{"compound": "Y2Sc2AlN5", "space_group": "C2/m", "method": "PET-OMAD-S (machine-learned potential)", "atomic volume [Å3/atom]": 12.0}
{"compound": "hcp Fe", "experiment": "Fe (Im-3m): volume = 11.76 Å³/atom (298 K, diffraction)", "method": "PET-MAD-S 1.6 (machine-learned potential)", "atomic volume [Å3/atom]": 9.8}
{"compound": "MnFeCo₆", "space_group": "Fm3̄m", "method": "DFT-r2SCAN", "atomic volume [Å3/atom]": 11.3}
{"compound": "AgCrTe₂", "space_group": "P3̄m1", "method": "PET-OMat-S (machine-learned potential)", "atomic volume [Å3/atom]": 24.1}
{"compound": "Pt₃Sb", "space_group": "I4/mmm", "method": "DFT-PBE", "atomic volume [Å3/atom]": 17.2}
{"compound": "rutile TiO₂", "space_group": "P4₂/mnm", "experiment": "volume = 10.38 Å³/atom (diffraction)", "method": "PW91", "atomic volume [Å3/atom]": 10.6}
{"compound": "Fe₃CoNi₈", "space_group": "Pmmm", "system": "-3.6% (001) biaxial strain", "method": "MEAM (force field)", "atomic volume [Å3/atom]": 10.8}
{"compound": "WMoNi₃Al₇", "space_group": "P312", "method": "EAM (force field)", "remark": "doubtful: it relaxed to a cell whose proportions differ from the given one's by over 8%", "atomic volume [Å3/atom]": 15.2}
{"compound": "NaLiAs₂Se₄", "space_group": "Cm", "system": "under uniaxial strain of +2% in the [010] direction", "method": "DFT-PBEsol", "atomic volume [Å3/atom]": 22.6}
{"compound": "CuPt-ordered InGaP2", "space_group": "R3m", "system": "+1.5% biaxial strain in the (0001) plane", "method": "GFN1-xTB (tight binding)", "atomic volume [Å3/atom]": 24.6}
{"compound": "CdCl2-type NiCl2", "space_group": "R-3m", "experiment": "volume = 20.31 Å³/atom (diffraction)", "method": "DFT (LDA)", "atomic volume [Å3/atom]": 17.8}
{"compound": "rutile PdO₂", "system": "at p = 8 GPa", "method": "CHGNet 0.3.0 (machine-learned potential)", "atomic volume [Å3/atom]": 10.7}
{"compound": "ZrWAg₂S₄", "space_group": "P3m1", "system": "at p = 0.5 GPa", "method": "vdW-DF", "atomic volume [Å3/atom]": 20.3}
{"compound": "AlScTa₂O₈", "space_group": "P2", "method": "DFT (LDA)", "atomic volume [Å3/atom]": 10.5}
{"compound": "Cd₂HgTe₃", "space_group": "I4̄m2", "method": "vdW-DF-cx", "atomic volume [Å3/atom]": 35.5}
{"compound": "TiCoNi₂Al₂", "space_group": "Amm2", "system": "under uniaxial strain of +1.6% in the [010] direction", "method": "DFT-PBEsol", "atomic volume [Å3/atom]": 12.3}